Simulation summary

r²SCAN gives Be2Ti2ZrB2 [Cmmm, #65] an incompressibility of 154 GPa.
DD-r²SCANH with spin-orbit coupling gives CaSrBaP2 [P3m1, #156] a lowest direct band-to-band transition energy minus band gap in DD-r2SCANH of 0.00 eV.
r²SCAN+U predicts that Cr2MnNiO6 [R3, #146] has a computed direct gap E_g^dir of 1.22 eV.
HSE predicts that Na2LiAs [F-43m] has a computed direct gap E_g^dir of 1.49 eV.
r²SCAN predicts that AlMn6V3Si2 [Immm, #71] has a cell volume per atom of 13.3 Å³/atom.
r²SCAN+rVV10 gives MgAs4 [P21/c, #14] a cell volume per atom of 23.1 Å³/atom. Experiment gives MgAs4 (P41212) a volume of 22.91 Å³/atom (diffraction).
vdW-DF-cx predicts that TiAs2Se5 [C2, #5] has a cell volume per atom of 23.5 Å³/atom.
r²SCAN predicts that NaCaPt2As2 [Pmc21] has an E_f of -0.84 eV/atom.
r²SCAN predicts that K2Fe3Se4 [Ibam] has a volumetric mass density of 4.23 g/cm³, a decomposition energy (negative if stable) of 10 meV per atom and a cohesion energy of 3.68 eV/atom.
r²SCAN gives AlNiCoSi [P21, #4] an E_f of -0.55 eV/atom.
r²SCAN gives BeCu2 [Pnma, #62] (spin polarization neglected) an E_f of -0.05 eV/atom.
r²SCAN predicts that europium(II) carbodiimide [R-3m, #166] has an E_f of -0.94 eV/atom.
r²SCANh predicts that Hf5Lu2O13 [P-1, #2] has a computed direct gap E_g^dir of 5.72 eV, a bandgap calculated with spin–orbit coupling (SOC) of 5.61 eV, a volumetric mass density of 10.33 g/cm³ and a decomposition energy (negative if stable) of 18 meV per atom.
r²SCAN+rVV10 gives HfCu2BaSe4 [C2/m, #12] an E_f of -1.27 eV/atom.
r²SCAN predicts that Mo2VSi6 [C222, #21] has a computed band-gap energy of 0.00 eV.
the Hubbard-I limit (on PBEsol, with multiplets scaled to measurement) predicts that NaEuO2 [I41/amd] has a valence of the f ion in the Hubbard-I limit of 3 and a valence-band-to-f charge-transfer energy in the Hubbard-I approximation of 3.2 eV.